Simulation summary

HfZr3O8 (C222) (-1.5% biaxial strain in the (100) plane) was studied in LDA, where its E_strained − E_unstrained equals 3.655 meV atom⁻¹ and its ⟨σ∥⟩ (tension positive) equals -2.661 GPa.
Si₈Ge₃C₃Sn₂ (No. 156) was studied in GGA-PBE, where its cell parameter a equals 3.722 angstrom, its length of lattice vector c equals 25.13 angstrom, its mass density equals 3.945 g cm⁻³, its mean nearest-neighbor separation equals 2.201 angstrom, its shortest center-to-vertex distance in the C coordination polyhedron equals 1.888 angstrom and its longest C–X distance (X = first-shell neighbor) equals 2.226 angstrom.
Cd₂HfSnO₆ (No. 146) (lattice fixed to that of Zn₂HfSnO₆) was studied in GGA-PBE, where its mean nearest-neighbor separation equals 2.039 angstrom and its ⟨d⟩ from the Cd site to its 3 NNs equals 2.148 angstrom.
Cu₂InGaTe₄ (No. 82) (uniaxially strained by -1.5% along [001]) was studied in PET-MAD-S 1.6+D3(BJ) (machine-learned potential), where its volume per atom equals 28.2 A^3/atom.
Within EAM (force field), TiTa (No. 65) ((001) plane strained biaxially by +2%) is found to have a wavenumber of the lowest-lying optical phonon at the Brillouin zone centre (negative if imaginary) of 74.44 cm^-1.
Mn₂Fe₂Co (No. 8) ((001) plane strained biaxially by +2.4%) was studied in optB88-vdW (remark: doubtful), where its magnetic moment per atom equals 0.33 Bohr magnetons per atom.
Within GGA-PBEsol, La₄Ti₃O₁₂ (No. 148) ((0001) plane strained biaxially by -0.75%) is found to have a theoretical band gap Eg of 3.02 eV. In the lab, unstrained La4Ti3O12 (R-3) shows a band gap of 3.9 eV (powder, diffuse reflectance).
WAg (No. 51) was studied in rev-vdW-DF2, where its D(E) averaged from about 0.2 eV below to about 0.2 eV above EF equals 0.723 states/eV per atom and its ⟨vF⟩ equals 4.314 10⁵ m/s.